PBEsol gives BaIrRhSn2 in I-4m2, no. 119 an elastic constant C33 of 93.21 GPa, an elastic constant C44 of 45.47 GPa, a ν (Hill average) of 0.280, a speed of sound (longitudinal, polycrystalline) of 3.707 km s⁻¹, a transverse sound velocity vt of the polycrystalline aggregate of 2.048 km s⁻¹ and a Debye temperature from elastic constants of 237.7 K.

PBEsol predicts that Ge3Si5 in Pmm2, no. 25 has an average volume per atom of 21.1 Å³ per atom.

When O2Sn (P42/mnm) is measured, the shear modulus is 101 GPa (single crystal, Voigt-Reuss-Hill average of ultrasonic elastic constants), the Young's modulus is 263 GPa (298 K) and the Poisson's ratio is 0.29 (single crystal, Voigt-Reuss-Hill average of ultrasonic elastic constants). When O2Sn (rutile, P42/mnm) is measured, the longitudinal speed of sound is 7.02 km/s and the transverse speed of sound is 3.84 km/s. r²SCAN predicts that O2Sn in C2/m, no. 12 has a GH of 57.17 GPa, a Hill-averaged Young's modulus of 150.9 GPa, a ν (Hill average) of 0.320, a speed of sound (longitudinal, polycrystalline) of 5.747 km s⁻¹ and a transverse sound velocity vt of the polycrystalline aggregate of 2.958 km s⁻¹.

v2-sregTM gives Al2CoIr2 in I4/mmm, no. 139 a theoretical band gap of 0.00 eV.

Measurements on FePt (P4/mmm) find a volume of 13.70 Å³/atom (diffraction). PBEsol gives fct FePt (remark: not the ground state) an average volume per atom of 13.3 Å³ per atom.

PBEsol predicts that HfMo5 in Cmmm (remark: without LO-TO splitting) has a highest-frequency Γ mode without LO–TO splitting of 264 1/cm.

HSEsol gives CdSnBi2 in Fm-3m (at 6 GPa) a D(E) averaged from about 0.2 eV below to about 0.2 eV above EF of 0.498 states/eV per atom and an average Fermi velocity of 10.00 10⁵ m/s.

PBEsol predicts that MoRu6 in C2/m (-1.6% biaxial strain in the (001) plane) has an average volume per atom of 13.4 Å³ per atom.

PBEsol gives As9Cs2Mg12Rb in Cmmm, no. 65 a lattice constant a of 6.294 Å, a lattice constant b of 18.88 Å, a c of 10.58 Å, a density of 3.478 g/cm^3 and a nearest-neighbor distance averaged over all atoms of 2.790 Å.

HISS predicts that Cr2HgO4 in I41/amd, no. 141 has a theoretical band gap of 3.88 eV.

PBEsol+D3(BJ) gives Lu2SSe2 in C2, no. 5 a hole eff. mass (directional harmonic avg.) of 0.336 m_0.

r²SCAN predicts that Nb2VW in P4/mmm (remark: without LO-TO splitting) has a highest-frequency Γ mode without LO–TO splitting of 259 1/cm.

HSE06 predicts that BeFeSi in I4mm, no. 107 has a theoretical band gap of 1.45 eV.

HSE06 predicts that Ta4W in I4/m has an average volume per atom of 17.6 Å³ per atom.

PBEsol predicts that ScSeTe in P-1, no. 2 (remark: without LO-TO splitting) has a highest-frequency Γ mode without LO–TO splitting of 257 1/cm.

SevenNet-l3i5 (machine-learned potential) gives AlCuMgSe3 in Cm, no. 8 a formation energy of -0.82 eV atom⁻¹.